Calculated properties

crystal	symmetry	case	theory	mean atomic volume [Å³/atom]	experimental value
β-nickel monoaluminide	-	under uniaxial strain of +1% in the [110] direction	EAM (force field)	11	unstrained NiAl (Pm-3m): volume = 11.96 Å³/atom (diffraction)
RuMnCoSi	F-43m	-	GGA-PBE	12	-
ZrTi₅	P6̄m2, no. 187	at p = 5 GPa	EAM (force field)	18	-
MoV₃O₈	Cm, no. 8	at p = 6 GPa	LDA	11	-
CuInW2O8	P2	-	GGA-PBEsol	12	CuInW2O8 (C2/c): volume = 11.68 Å³/atom (diffraction)
ordered W₀.₅Mo₀.₅N	Imm2, no. 44	-	PET-OMAD-S (machine-learned potential)	10	-
InBP₂	P3m1, no. 156	-	LDA	17	-
CsCl-type LiPd	Pm-3m	-	r²SCAN	13	volume = 13.31 Å³/atom (diffraction)
Fe₃Co₂Ni₇	Amm2, no. 38	under uniaxial strain of -1% in the [001] direction	MEAM (force field)	11	-
Al2NP	P3m1	-	PET-OMat-S (machine-learned potential)	15	-
ordered KCl₀.₅Br₀.₅	R3̄m, no. 166	(0001) biaxial strain, ε = +1.5%	PET-OMat-S (machine-learned potential)	36	-
AuGa₃	Pm3̄n, no. 223	at p = 2.5 GPa	GGA-PBE	18	-
NaCrN₂	I4̄2d, no. 122	(001) biaxial strain, ε = +1.6%	GGA-PBE	14	-
alpha-cristobalite-like carbon dioxide	P4₁2₁2, no. 92	-	LDA	7	CO2 (Pa-3): volume = 14.82 Å³/atom (150 K, diffraction)
hexagonal gallium(III) nitride	-	(112̄0) biaxial strain, ε = -1.2%	GGA-PBEsol	11	unstrained GaN (P63mc): volume = 11.52 Å³/atom (diffraction)
4H-germanium carbide	-	P63mc starting geometry (form 2)	r²SCAN	12	-